First-principles data

| formula | space group | system | expt. | functional | remark | volume [Å³/atom] |
|---|---|---|---|---|---|---|
| Nb$_2$ZrTaW$_4$Si$_4$ | Amm2, #38 | - | - | r2SCAN+SOC | - | 15.5 |
| MgIrCuZn | Pmmm | - | - | r2SCAN | - | 13.8 |
| Ti$_3$Cu$_5$Al$_2$ | P4/mmm, #123 | - | - | EAM (force field) | - | 14.6 |
| GeCl$_2$Br$_2$ | C2/c, #15 | at 3 GPa | - | PBEsol+D3 | - | 24.5 |
| TiReSe$_2$Te$_2$ | C2/m, #12 | - | - | r2SCAN+D3(BJ) | - | 23.3 |
| Ag2HgSnSTe3 | Cm | +0.8% biaxial strain in the (010) plane | - | OFR2 | - | 30.7 |
| δ-tungsten mononitride | - | +4.5% uniaxial strain along [0001] | unstrained WN (P-6m2): volume 10.23 Å³/atom (diffraction) | optB88-vdW | - | 10.5 |
| H$_4$NI phase III | - | - | - | PET-OMAD-S+D3(BJ) (machine-learned potential) | - | 12.2 |
| TaNbB$_4$ | Immm, #71 | - | - | PET-OMat-S (machine-learned potential) | - | 9.3 |
| Y$_4$Co$_4$Ga | C2/m, #12 | - | - | r2SCAN | - | 18.9 |
| TiRhPtCu | Pmmm, #47 | at 6 GPa | - | LDA+SOC | - | 12.9 |
| SnHfMoS$_6$ | P3m1, #156 | - | - | r2SCAN+rVV10 | - | 21.0 |
| Mg$_4$LaZn | Pmma, #51 | - | - | PBEsol | - | 23.6 |
| divanadium carbide (V$_2$C) | Pnma, #62 | - | V2C (Pbcn): volume 10.99 Å³/atom (diffraction) | OFR2 | - | 10.7 |
| LaPdSi$_2$ | Cmcm, #63 | +2.25% biaxial strain in the (001) plane | - | PBEsol | - | 19.6 |
| LaHf | Pm$\bar{3}$m, #221 | - | - | HSEsol | - | 27.5 |
| Cs$_2$Te$_5$ | C2/m, #12 | - | - | r2SCAN | - | 43.7 |
| Sr$_2$ZnAsSb | Cmc2$_1$, #36 | - | - | PBEsol | - | 29.2 |
| Sc2MoS | R-3m | - | - | SCAN | - | 18.6 |
| RuCoPbO$_6$ | P312, #149 | - | - | PBEsol | - | 12.0 |
| La$_2$FeO$_4$ | I4/mmm, #139 | - | - | PBEsol | - | 13.0 |
| InGaSTe | Ima2 | - | - | r2SCAN | - | 28.2 |
| AsNi$_2$GaO$_6$ | R3, #146 | - | - | CAM-B3LYP | - | 9.6 |
| Ba2FeZnN | P4/mmm | - | - | PBEsol | not the ground state; doubtful | 22.7 |
| BeSb$_2$ | P2$_1$/c, #14 | at 5 GPa | - | PBEsol | - | 23.9 |
| MoSn$_2$S$_4$Se$_2$ | C2/m, #12 | - | - | rev-vdW-DF2 | - | 22.5 |
| La$_6$InGa | P$\bar{6}$m2, #187 | - | - | PET-MAD-S 1.6 (machine-learned potential) | - | 31.1 |
| SrFeHgGa$_2$ | P4/mmm, #123 | - | - | PBEsol | not the ground state; doubtful | 21.2 |
| scheelite-type yttrium orthovanadate | I4$_1$/a, #88 | -3% uniaxial strain along [001] | unstrained YVO4 (I41/amd): volume 13.28 Å³/atom (diffraction) | PBEsol | - | 11.4 |
| ZrNi$_2$Ge | P6$_3$/mmc, #194 | +1.6% biaxial strain in the (0001) plane | - | r2SCAN | - | 14.5 |
| Fe$_3$Co$_4$Pd | Pm, #6 | +1.5% biaxial strain in the (001) plane | - | PBEsol | - | 11.5 |
| Ni$_3$Pt | P6$_3$/mmc, #194 | - | - | EAM (force field) | - | 11.4 |